Formula  Space group  System  Theory  Result  measured
hexagonal La2O2S  -  +1.2% biaxial strain in the (11-20) plane  DFT-PBEsol  lowest zone-center optical phonon frequency (negative if imaginary) 101.9 cm^-1; relative permittivity εr (electronic contribution, averaged over directions) 5.365; n∞ (orientational average) 2.316  unstrained La2O2S (P-3m1): electronic permittivity = 4.67, refractive index = 2.21
SnGeSi  Imm2  +3% uniaxial strain along [100], other dimensions held  DFT (r2SCAN)  strain energy 8.353 meV/atom; applied uniaxial stress (σ > 0 for tension) 3.513 GPa  -
In5GaAlN7  R3m  -1.2% biaxial strain in the (0001) plane  GFN1-xTB (tight binding)  strain energy 2.081 meV/atom; average in-plane stress (σxx + σyy)/2 (tensile > 0) -1.779 GPa  -
In2Ga3Al3N8  Pm  -  hybrid DFT (HSE06)  calculated Eg^dir 2.301 eV  -
Cd2HgS2Se  P3m1  at 2 GPa  Stillinger-Weber (force field)  cell volume per atom 25.0 Å3/atom  -
Ba2MgCr3O9  Fmm2  -  PBE+U  net spin moment 0.40 μB per atom  -
LaYGa2O6  P4/mmm  -  DFT-PBEsol  lowest zone-center optical phonon frequency (negative if imaginary) -147.8 cm^-1  -
AlB5N5P  P3m1  -  optB88-vdW  calculated electronic band gap 0.00 eV  -